Calculated properties

In the lab, SiC (27-layer polytype, R3m) shows a volume of 10.34 Å³/atom (diffraction). With DFT-PBE, we obtain for carborundum (space group No. 8) a mean atomic volume of 10.6 Å³ per atom.

With DFT (LDA), we obtain for Sc3InN4 (space group No. 221) a G_VRH of 147.6 GPa, a Hill Young's modulus E_H of 361.4 GPa, an elastic constant C11 of 403.3 GPa, an elastic constant C12 of 125.8 GPa and an elastic constant C44 of 153.8 GPa.

Calculations on NaLiTa2O6 (space group No. 146) with DFT (LDA) yield a mean atomic volume of 10.9 Å³ per atom.

With DFT-PBEsol, we obtain for Hf2TiO6 (space group No. 164) (lattice parameters set to Hf2ZrO6 values) an average electron effective mass of 2.16 mₑ.

With DFT (LDA), we obtain for CsKHCl (space group No. 99) an average electron effective mass of 0.79 mₑ.

With DFT-PBEsol, we obtain for GaY2BN4 (space group P3m1) a computed minimum direct energy gap of 1.120 eV.

In the lab, YCo5 (P6/mmm) shows a volume of 14.06 Å³/atom (diffraction). Calculations on YCo5 (space group No. 191) with MACE-MPA-0 (machine-learned potential) yield a mean atomic volume of 13.8 Å³ per atom.

Experiment gives Pb2SO5 (C2/m) a volume of 15.39 Å³/atom (diffraction). With DFT-PBE, we obtain for lanarkite (Pb2SO5) a mean atomic volume of 16.6 Å³ per atom.

When TiPt (Pm-3m) is measured, the volume is 16.26 Å³/atom (diffraction). With EAM (force field), we obtain for B19 TiPt a mean atomic volume of 16.2 Å³ per atom.

Calculations on zirconium monosulfide (space group No. 194) with LAK yield an E_form of -1.65 eV/atom.

Calculations on Zr7P4O8 (space group No. 2) with DFT-PBEsol yield a mean atomic volume of 15.8 Å³ per atom.

Calculations on CeLiBi (space group No. 216) with DFT-PBE yield a Fermi velocity averaged over the Fermi surface of 0.864 10⁵ m/s, a spin polarization near the Fermi level of 85.38 % and a largest single-site spin moment (m_max) of 1.024 μB.

Calculations on Ta3Si5Ge8 (space group No. 25) with DFT-PBE yield a mean atomic volume of 22.6 Å³ per atom.

With DFT-PBEsol, we obtain for NbReGe2Si2 (space group No. 8) (biaxially strained by +0.5% in the (001) plane) a distance from Ge to its farthest first-shell neighbor of 2.716 Å and an out-of-plane strain ε_⊥ for the (001) orientation of -0.295 %.

With DFT-PBEsol, we obtain for rubidium graphite (space group No. 191) (biaxially strained by -2% in the (0001) plane) (remark: doubtful) a unit-cell edge length c of 5.658 Å.

In the lab, TiO2 (anatase, I41/amd) shows a smallest direct gap of 3.5 eV. Calculations on titanium(IV) oxide (space group No. 62) with DFT-PBEsol yield a computed minimum direct energy gap of 3.254 eV.

With DFT-r2SCAN, we obtain for KLaSn2O6 (space group No. 123) a Debye temperature from elastic wave velocities of 539.7 K.

Calculations on KHfPBr2 (space group P-6m2) with DFT-r2SCAN yield a lowest optical-branch frequency at the BZ center (negative for an imaginary mode) of 57.43 cm^-1.

Calculations on CuPt-ordered Ga2PAs (+1.6% strain applied along the [0001] axis) with DFT-PBE yield an energy difference ΔE with respect to the unstrained lattice of 2.178 meV/atom and a stress along the uniaxial loading direction (positive for tension) of 2.103 GPa.

Calculations on Ti2NbVO8 (space group Pmmm) (-2% biaxial strain in the (100) plane) with SevenNet-0 (machine-learned potential) yield an energy difference ΔE with respect to the unstrained lattice of 7.686 meV/atom and an average in-plane stress (tensile positive) of -5.563 GPa.

Calculations on a sheet of BiSbS3 with HSE06@PBE (remark: doubtful) yield an ionization potential of 6.35 eV.

In the lab, InPS4 (I-4) at ambient pressure shows a band gap of 3.44 eV. With HSE06@PBE, we obtain for InPS4 (space group No. 82) (at 3 GPa) a computed VBM–CBM gap of 3.25 eV.

With GFN1-xTB (tight binding), we obtain for NbMoS2Se2 (space group No. 187) (remark: without LO-TO splitting) a highest Γ-point phonon frequency of 341 cm^-1.

Calculations on Pt6GaBi (space group P4/mmm) with PET-OMAD-S (machine-learned potential) yield an elastic constant C44 of 49.02 GPa, a ν_VRH of 0.395, an isotropic aggregate V_P of 3.686 km/s, a polycrystalline shear wave velocity of 1.537 km/s and a Debye temperature from elastic wave velocities of 205.5 K.